Simulation summary

With r2SCAN+U, we obtain for ZnMn(SeO₄)₂ (I-4m2, no. 119) a formation energy of -1.1 eV per atom.
With r²SCAN, we obtain for BaSrMgTeO6 (F-43m) a formation energy of -2.5 eV per atom.
With r²SCAN, we obtain for Ca₃Cu₂O₅ (Immm, no. 71) a formation energy of -2.3 eV per atom.
When AgSbS2 (phase not stated) is measured, the formation enthalpy is -103 kJ/mol, or -0.267 eV/atom (298 K, EMF). Calculations on AgSbS₂ (Pnma, no. 62) with r2SCAN+rVV10 yield a formation energy of -0.2 eV per atom.
With r2SCAN+rVV10, we obtain for Tl₂ZrS₃ (P2₁/m, no. 11) a formation energy of -1.2 eV per atom.
Calculations on PaAs₂ (P4/nmm, no. 129) with r²SCAN yield a formation energy of -1.1 eV per atom.
Calculations on NiCrTiS₄ (Imma, no. 74) with r²SCAN yield a formation energy of -1.1 eV per atom.
Calculations on Mo3Te4 (R-3) with r²SCAN yield a formation energy of -0.3 eV per atom.
With r²SCAN, we obtain for Ba₃(BO₃)(PO₄) (P6₃mc, no. 186) a formation energy of -3.1 eV per atom.
With r²SCAN, we obtain for C12A7 electride (Ca₆Al₇O₁₆) a formation energy of -3.3 eV per atom.
With r2SCAN+U, we obtain for Sr₄Mn₃Ge₃O₁₅ (P6₃/m, no. 176) a formation energy of -2.5 eV per atom.
Experimentally, LaSb (Fm-3m) has a formation enthalpy of -261.1 kJ/mol (300 K, direct-reaction isoperibol calorimetry). Calculations on rock-salt LaSb (Fm-3m, no. 225) with r2SCAN+rVV10 yield a formation energy of -1.5 eV per atom.
With r2SCAN+U, we obtain for Mg₂MnO₂(BO₃) (Pbam, no. 55) a formation energy of -2.7 eV per atom.
With r²SCAN, we obtain for BaAl₂Si₃O₄N₄ (Cmc2₁, no. 36) a formation energy of -2.3 eV per atom.
Calculations on ordered Hf₀.₅Zr₀.₅S₃ (Pm, no. 6) with r2SCAN+rVV10 yield a formation energy of -1.4 eV per atom.
With r2SCAN+U, we obtain for Fe(TeO3)F (P21/c) a formation energy of -1.7 eV per atom.